Crystal; Space group; Case; expt.; Method; Remark; Result
YAlO3; P3m1; -; YAlO3 (P63/mmc): volume = 12.34 Å³/atom (diffraction); SevenNet-l3i5 (machine-learned potential); -; cell volume per atom 13 Å³ per atom
ordered Hf0.5Zr0.5GeN2; #25; -; -; MACE-MPA-0 (machine-learned potential); without LO-TO splitting; highest optical phonon frequency at Γ 476 cm⁻¹
W3MoS7Se; P3m1; -; -; MACE-MPA-0+D3(BJ) (machine-learned potential); -; cell volume per atom 18 Å³ per atom
La3ScO6; #146; -; -; PBEsol; -; "density 5.397 g/cm3; average nearest-neighbor distance 2.219 angstrom; lattice parameter a 5.946 angstrom; unit-cell edge length c 16.81 angstrom; average of the 6 shortest interatomic distances from the La site 2.425 angstrom"
LiBaCl3; #221; -; -; r²SCAN; -; cell volume per atom 23 Å³ per atom
GdPtHgAg; #216; -; -; r²SCAN; doubtful: it includes the strain energy of another functional's geometry; ΔHf -0.5 eV atom⁻¹
Cu2O; #224; -; volume = 12.97 Å³/atom (diffraction); PBE+D3(BJ); -; cell volume per atom 13 Å³ per atom
stishovite (SiO2); #136; -; density = 4.29 g/cm³ (stishovite (rutile structure), 298 K), a = 4.18, c = 2.66 Å (stishovite, 298 K); r²SCAN; -; "density 4.269 g/cm3; average nearest-neighbor distance 1.760 angstrom; lattice parameter a 4.185 angstrom; unit-cell edge length c 2.669 angstrom; average of the 6 shortest interatomic distances from the Si site 1.777 angstrom"
CuGaO2; #160; -; CuGaO2 (R-3m): volume = 11.32 Å³/atom (diffraction); PBEsol; -; cell volume per atom 12 Å³ per atom
In4Al2P5Sb; Cm; -; -; revTPSS; -; computed Eg^dir 0.247 eV
MoSSe; #186; -; -; PET-OMAD-S+D3(BJ) (machine-learned potential); -; energy relative to the P3m1 ordering -3.424 meV atom⁻¹
trirutile Li2CrF6; -; -; -; PBE+U; -; max. atomic spin moment ms 2.020 μ_B
cubic NbN; -; -; "Poisson's ratio = 0.26 (sound velocity), Debye temperature = 363 K (calorimetric, heat capacity); NbN (hexagonal epsilon-NbN, P63/mmc): longitudinal speed of sound = 8.77 km/s (ceramic, 300 K, ultrasonic interferometry), transverse speed of sound = 4.91 km/s (ceramic, 300 K, ultrasonic interferometry)"; r²SCAN; -; "ν (Hill average) 0.312; polycrystalline longitudinal sound velocity 7.853 km/s; transverse sound velocity vt of the polycrystalline aggregate 4.101 km/s; θD from the mean sound velocity 619.4 K"
ilmenite ZnSnO3; -; -; optical gap = 3.7 eV (at an unstated temperature, by optical absorption); B3LYP; -; computed VBM–CBM gap 3.6 eV
Cd2AsBr; P3m1; -; -; PBE+D3(BJ); -; cell volume per atom 31 Å³ per atom
MnCr2Co; P3m1; -; -; PET-OMat-S (machine-learned potential); -; ΔHf 0.2 eV atom⁻¹
GaCu3; #221; -; -; LDA; -; cell volume per atom 12 Å³ per atom
InLiO; #123; -1.5% biaxial strain in the (001) plane; -; SevenNet-l3i5 (machine-learned potential); -; lowest Γ-point phonon frequency excluding acoustic modes (imaginary reported as negative) 126.2 cm⁻¹
ZnGaAlO4; #74; -; -; PBEsol; -; "lattice parameter a 5.774 angstrom; unit cell dimension b 5.849 angstrom; unit-cell edge length c 8.243 angstrom; density 5.394 g/cm3; average nearest-neighbor distance 1.937 angstrom; min. Ga–1NN distance 1.982 angstrom"
Nb2Ni3Ag; #166; -; -; PET-OMat-S (machine-learned potential); -; ΔHf 0.1 eV atom⁻¹
SnSi5C6; #156; -; -; PBEsol; -; ΔHf 0.0 eV atom⁻¹
19H-SiC; P3m1; +4.5% uniaxial strain along [0001]; unstrained SiC (P3m1): volume = 10.34 Å³/atom (diffraction); Tersoff (force field); -; cell volume per atom 10 Å³ per atom
Co2Pt3PdSi3; #38; -; -; PBEsol; -; "lattice parameter a 3.482 angstrom; unit cell dimension b 11.08 angstrom; unit-cell edge length c 6.260 angstrom; density 12.29 g/cm3; average nearest-neighbor distance 2.377 angstrom"
TiNbCu4; #38; +1% biaxial strain in the (001) plane; -; r²SCAN; -; "maximum first-shell Cu–neighbour separation r_max 2.935 angstrom; strain component in the direction normal to (001) -1.058 %"